Simulation summary

| Compound | Symmetry | System | Theory | Atomic volume [A^3/atom] | experiment |
|---|---|---|---|---|---|
| PtNiSi2 | #31 | -1.5% uniaxial strain along [010] | vdW-DF-cx | 13.7 | - |
| wurtzite zinc telluride | #186 | - | DFT-PBE | 29.6 | volume = 27.59 Å³/atom (diffraction) |